Compound, Space group, System, measured, Functional, Remark, Result
YCoFeSiGe, Pmn21, 2 + 2 superlattice, -, DFT (PBEsol), -, atomic volume 15 A^3/atom
MoRu2W, "P4/mmm, no. 123", -, -, PET-OMat-S (machine-learned potential), -, GH 112.4 GPa; E_VRH 296.8 GPa; C11 463.6 GPa; C12 122.4 GPa; C13 230.4 GPa; C33 379.0 GPa
KO (dipotassium peroxide), "Cmce, no. 64", -, -, PBEsol+D3(BJ), -, optical transition energy (median) 9.319 eV
NiAs-type aluminum monophosphide, "P63/mmc, no. 194", -, -, DFT (r2SCAN), -, atomic volume 16 A^3/atom
BPt2, "P4/mmm, no. 123", -, -, DFT (PBEsol), -, E_form -0.1 eV per atom
CdSc2O, R-3m, -, -, AM05, doubtful: it includes the strain energy of another functional's geometry, E_form -1.7 eV per atom
Ge4La2PdPt, "C2/m, no. 12", superlattice period 2 + 2, -, MACE-MPA-0 (machine-learned potential), -, E_form -0.9 eV per atom
Cd2SiGeN4, I-4, 1 + 1 superlattice, -, hybrid DFT (HSE06), -, mass per unit volume 6.402 g/cm^3; average nearest-neighbor distance 1.893 Å; lattice constant a 4.853 Å; c 8.406 Å; avg. distance from Si to its 4 NNs 1.749 Å; avg. distance from Ge to its 4 NNs 1.855 Å
AlGaNb2Zr2, "P4mm, no. 99", superlattice period 1 + 1, -, DFT (PBEsol), -, electronic DOS in a window of about ±0.4 eV centered on the Fermi energy 0.838 states/eV per atom
CaH6MgSr, "P3m1, no. 156", superlattice period 1 + 1, -, DFT (PBEsol), -, bulk elastic modulus 51 GPa
Ni2In3, P-3m1, -, -, hybrid DFT (HSE06), -, electronic DOS in a window of about ±0.4 eV centered on the Fermi energy 0.261 states/eV per atom
anatase-type zirconium(IV) oxide, "I41/amd, no. 141", -, ZrO2 (P21/c): volume 11.72 Å³/atom (diffraction), DFT (r2SCAN), -, atomic volume 14 A^3/atom
Co2S2SeTe, "Pm, no. 6", superlattice period 1 + 1, -, DFT (r2SCAN), "doubtful: the cells may be in different spin or electronic states, so their differences needn't come from the stated change", avg. distance from Te to its 4 NNs 2.529 Å
Co8Cu2NbTa, "P-4m2, no. 115", superlattice period 1 + 1, -, DFT (r2SCAN), doubtful: two programs disagree under PBEsol, optical constant k at λ = 589 nm 3.692; optical constant k at λ = 193 nm 2.269
Zr2TaBi, P4/mmm, -, -, DFT (PBEsol), -, E_form -0.2 eV per atom
Hf2TaNbMn4, P4/mmm, 1 + 1 superlattice, -, PBEsol+SOC, -, net magnetic moment μ 0.1 μB per atom